Calculated properties

Task: estimate the mBJ result for CrAlCl6 in R-3.
Answer: calculated bandgap 2.68 eV

Q: What does hybrid DFT (HSE06) give for TiAgZn in P-6m2 (in the HfAgZn lattice)?
A: The calculated bandgap is 0.00 eV.

Q: What does hybrid DFT (HSE06) give for MgGa2Ge2 in I4/mmm?
A: The calculated bandgap is 0.00 eV.

Task: estimate the PBE0-1/3 result for ordered AgIn0.5Ga0.5Se2 in I-4.
Answer: calculated bandgap 2.37 eV
In experiments on AgIn0.5Ga0.5Se2 (alloy, I-42d), the band gap is 1.4 eV (optical transmission edge).

Task: estimate the PBEsol+SOC result for CuSnO3 in Pnma.
Answer: calculated bandgap 0.00 eV

Task: estimate the DD-r²SCANH result for spinel Mg2SiO4.
Answer: calculated bandgap 9.06 eV
Measurements on Mg2SiO4 (forsterite, olivine, Pnma) find a band gap of 8.8 eV (approximate).

Q: What does hybrid DFT (HSE06) give for ordered Ge0.5Si0.5O2 in Cmmm (sheared by +4.5% between the [001] and [100] axes)?
A: The calculated bandgap is 5.24 eV.

Q: What does hybrid DFT (HSE06) give for α-SnS in Pnma?
A: The calculated bandgap is 1.35 eV.
Experiment gives it a band gap of 1.15 eV (orthorhombic layered, 80 K, optical absorption).

Task: estimate the DFT (LDA) result for ScZrSnN in P-6m2.
Answer: calculated bandgap 0.00 eV

Q: What does DFT (LDA) give for InAl3As2Sb2 in R3m (-3% biaxial strain in the (0001) plane)?
A: The calculated bandgap is 0.49 eV.

Task: estimate the DD-PBE0 result for ordered Cd0.25Hg0.25Zn0.5Se in P3m1 (sheared by +4.5% between the [11-20] and [1-100] axes).
Answer: calculated bandgap 0.86 eV

Q: What does DFT (PBEsol) give for In3Ga2Al2P7 in R3m?
A: The calculated bandgap is 1.05 eV.

Q: What does hybrid DFT (HSE06) give for Y2CO in R-3m (remark: doubtful)?
A: The calculated bandgap is 0.40 eV.

Q: What does SCAN give for Zr2AlC in P63/mmc (in the Ti2AlC lattice)?
A: The calculated bandgap is 0.00 eV.

Q: What does rMS-RPBEl give for BaSr2Al2MoO9 in P-3m1?
A: The calculated bandgap is 1.63 eV.

Q: What does DFT (r2SCAN) give for LuTi2Al4 in I4/mmm?
A: The calculated bandgap is 0.00 eV.

Task: estimate the hybrid DFT (HSE06) result for Fe2CoPtNi2 in P4mm (-2.4% isotropic strain within the (110) plane) (remark: doubtful: it relaxed to a cell whose proportions differ from the given one's by over 8%).
Answer: calculated bandgap 0.00 eV

Q: What does CAM-B3LYP+SOC give for Na2GeTeO6 in R-3?
A: The calculated bandgap is 5.66 eV.

Q: What does WC give for YScO3 in P63/mmc?
A: The calculated bandgap is 3.24 eV.
When YScO3 (amorphous) is measured, the band gap is 6.0 eV (film).

Task: estimate the AK13 result for Au2AlBSe4 in I-4.
Answer: calculated bandgap 1.11 eV

Task: estimate the BEEF-vdW result for LaScPt2 in Amm2 (on the lattice of LaYPt2).
Answer: calculated bandgap 0.00 eV

Q: What does HISS give for In5N2PAs2 in R3m (+2.4% isotropic strain within the (0001) plane)?
A: The calculated bandgap is 0.00 eV.

Task: estimate the hybrid DFT (HSE06) result for 2H-AlP (at 3 gigapascals).
Answer: calculated bandgap 2.65 eV
In the lab, AlP (F-43m) at ambient pressure shows a band gap of 2.45 eV (300 K).

Task: estimate the SCAN0 result for TiP2S6 in R3.
Answer: calculated bandgap 3.15 eV